First-principles data

Compound, Symmetry, Case, Method, Result, observed
SrCaPd2O6, Amm2, -, HSE06, theoretical smallest direct gap 2.358 eV, -
monoclinic yttrium(III) oxide, C2/m, +2.25% uniaxial strain along [100], revTPSS, theoretical smallest direct gap 4.298 eV, unstrained Y2O3 (Ia-3): band gap = 5.6 eV (approximate)
SrLa2S2F4, I4/mmm, "+1% biaxial strain in the (001) plane, other dimensions held", HSE06, "theoretical smallest direct gap 2.772 eV; energy relative to the unstrained cell 2.288 meV/atom; mean in-plane stress, positive in tension 1.982 GPa", -
CaCd2P2, P-3m1, -, r²SCAN, theoretical smallest direct gap 1.332 eV, "band gap = 1.58 eV (powder, photoluminescence)"
Al2BAs3, I-4m2, at 8 GPa, r2SCANh, theoretical smallest direct gap 1.704 eV, -
BaZnLa2O5, Immm, -, r²SCAN, theoretical smallest direct gap 3.234 eV, -
Cs2NaInBr6, Fm-3m, -, HSE06, theoretical smallest direct gap 3.113 eV, -
YSc2InN4, Pmmm, +2.25% biaxial strain in the (010) plane, HSE06, theoretical smallest direct gap 1.721 eV, -
GaSeBr, P21/m, -, DD-RSH-CAM, theoretical smallest direct gap 4.092 eV, -
AlNbO4, P2/c, -, DD-r2SCANH, theoretical smallest direct gap 5.686 eV, -
Ba4TeSe3, R-3m, -, RS-DDH, theoretical smallest direct gap 3.193 eV, -
half-Heusler LiMgP, -, -, WC, theoretical smallest direct gap 2.396 eV, -
HgSb2Se2Cl2, C2/m, -, GW (G0W0@PBE), theoretical smallest direct gap 1.719 eV, -
Cd4S2SeTe, I-42m, -, HSE06, theoretical smallest direct gap 1.564 eV, -
B2AsSb, P-4m2, +3% shear strain between [100] and [001], HSE06, theoretical smallest direct gap 1.429 eV; energy relative to the unstrained cell 5.730 meV/atom; shear stress 3.905 GPa, -
ScMoN3, Cmcm, -, PBEsol, theoretical smallest direct gap 0.461 eV, -